Experiment gives Tb (P63/mmc) a = 3.601, c = 5.694 Å. Within MS2, hcp Tb [P63/mmc] is found to have a lattice parameter along the a axis of 3.572 Å and a unit-cell edge length c of 5.576 Å. Ce3Ga3Ge2O10S3 [P-62c] was studied in RPBE, where its lattice parameter along the a axis equals 10.349 Å and its unit-cell edge length c equals 7.531 Å. Experiment gives Rb3Sb2Br9 (P-3m1) a = 7.939, c = 9.718 Å (diffraction). Within optB88-vdW, Rb3Sb2Br9 [P-3m1] is found to have a lattice parameter along the a axis of 7.774 Å and a unit-cell edge length c of 9.661 Å. Experimentally, LaPd3 (Pm-3m) has a = 4.225 Å (diffraction). AuCu3-type LaPd3 was studied in r²SCAN, where its lattice parameter along the a axis equals 4.213 Å. Experimentally, Ti3Au (Pm-3n) has a = 5.097 Å (A15). Within AM05, β-Ti3Au [Pm-3n] is found to have a lattice parameter along the a axis of 5.036 Å. Measurements on LuCoC2 (Amm2) find a = 3.421, b = 4.488, c = 5.989 Å (295 K, powder X-ray diffraction, on the paper's own axes). LuCoC2 [Amm2] was studied in optB88-vdW, where its lattice parameter along the a axis equals 3.435 Å, its b lattice parameter equals 4.470 Å and its unit-cell edge length c equals 5.958 Å. Experiment gives ZrSnS3 (Pnma) a = 9.188, b = 3.717, c = 13.839 Å (diffraction, on the paper's own axes). ZrSnS3 [Pnma] was studied in vdW-DF2, where its lattice parameter along the a axis equals 9.732 Å, its b lattice parameter equals 3.864 Å and its unit-cell edge length c equals 14.266 Å. Experimentally, HgSO4 (Pmn21) has a = 6.581, b = 4.785, c = 4.821 Å (diffraction, on the paper's own axes). HgSO4 [Pmn2_1] was studied in optB86b-vdW, where its lattice parameter along the a axis equals 6.624 Å, its b lattice parameter equals 4.816 Å and its unit-cell edge length c equals 4.878 Å. As measured, TbInO3 (P63cm) has a = 6.319, c = 12.295 Å (hexagonal YMnO3 type). Within HSE06+D3, hexagonal TbInO3 [P6_3cm] is found to have a lattice parameter along the a axis of 6.260 Å and a unit-cell edge length c of 12.185 Å. In the lab, VB2 (P6/mmm) shows a = 3, c = 3.1 Å (hexagonal). Within r2SCAN+D4, AlB2-type VB2 [P6/mmm] is found to have a lattice parameter along the a axis of 2.977 Å and a unit-cell edge length c of 2.996 Å. As measured, RbBO2 (R-3c) has a = 13.21, c = 7.78 Å. RbBO2 [R-3c] was studied in HSE, where its lattice parameter along the a axis equals 13.177 Å and its unit-cell edge length c equals 7.912 Å. Experimentally, TiBe12 (I4/mmm) has a = 7.35, c = 4.19 Å (D2b, alternative cell to larger D2a cell). ThMn12-type TiBe12 was studied in MS2, where its lattice parameter along the a axis equals 7.308 Å and its unit-cell edge length c equals 4.128 Å. Measurements on LuPO4 (I41/amd) find a = 6.792, c = 5.955 Å (zircon). zircon-type LuPO4 [I41/amd] was studied in rVV10, where its lattice parameter along the a axis equals 6.858 Å and its unit-cell edge length c equals 6.042 Å. In experiments on V2O5 (Pmmn), a = 3.545, b = 11.498, c = 4.345 Å (diffraction, on the paper's own axes). Within DFT-LDA, alpha-V2O5 [Pmmn] is found to have a lattice parameter along the a axis of 3.519 Å, a b lattice parameter of 11.600 Å and a unit-cell edge length c of 3.985 Å. Experiment gives LaAgSb2 (P4/nmm) a = 4.391, c = 10.848 Å (tetragonal ZrCuSi2-type, powder XRD). LaAgSb2 [P4/nmm] was studied in HSE, where its lattice parameter along the a axis equals 4.387 Å and its unit-cell edge length c equals 11.038 Å. Experimentally, NbF5 (C2/m) has a = 9.486, b = 14.297, c = 4.989 Å (single crystal, 100 K, single-crystal XRD, on the paper's own axes). NbF5 [C2/m] was studied in MS2, where its lattice parameter along the a axis equals 9.857 Å, its b lattice parameter equals 14.694 Å, its unit-cell edge length c equals 5.277 Å and its angle β between lattice vectors a and c equals 95.72 degrees. In the lab, La (P63/mmc) shows a = 3.774, c = 12.171 Å (α, hexagonal). α-La was studied in optB86b-vdW, where its lattice parameter along the a axis equals 3.692 Å and its unit-cell edge length c equals 11.812 Å. When Ni2B (I4/mcm) is measured, a = 4.989, c = 4.246 Å (CuAl2 type, X-ray powder diffraction). Ni2B [I4/mcm] was studied in r²SCAN, where its lattice parameter along the a axis equals 4.927 Å and its unit-cell edge length c equals 4.215 Å. In experiments on EuSe2 (I4/mcm), a = 6.396, c = 7.859 Å (tetragonal, single crystal, 273 K, single-crystal X-ray diffraction). Within DFT-LDA, EuSe2 [I4/mcm] is found to have a lattice parameter along the a axis of 6.177 Å and a unit-cell edge length c of 7.392 Å. In the lab, Er3Al5O12 (Ia-3d) shows a = 11.993 Å (garnet). Er3Al5O12 [Ia-3d] was studied in optB88-vdW, where its lattice parameter along the a axis equals 12.008 Å. Experiment gives Tl2CdSnSe4 (I-42m) a = 8.049, c = 6.857 Å (polycrystal, powder X-ray diffraction). Tl2CdSnSe4 [I-42m] was studied in AM05, where its lattice parameter along the a axis equals 8.075 Å and its unit-cell edge length c equals 6.858 Å. Within optB88-vdW, Tl2Te3 [Cc] is found to have a lattice parameter along the a axis of 12.066 Å, a b lattice parameter of 6.815 Å, a unit-cell edge length c of 10.396 Å and an angle β between lattice vectors a and c of 122.50 degrees. In experiments on ZrCo (Pm-3m), a = 3.181 Å (diffraction). CsCl-type ZrCo was studied in revPBE+D3, where its lattice parameter along the a axis equals 3.143 Å. In experiments on Sn2P2Se6 (P21/c), a = 6.808, b = 7.682, c = 11.667 Å (single crystal, 293 K, single-crystal X-ray diffraction, on the paper's own axes). Within r²SCAN, Sn2P2Se6 [P2_1/c] is found to have a lattice parameter along the a axis of 6.893 Å, a b lattice parameter of 7.860 Å, a unit-cell edge length c of 12.044 Å and an angle β between lattice vectors a and c of 124.32 degrees.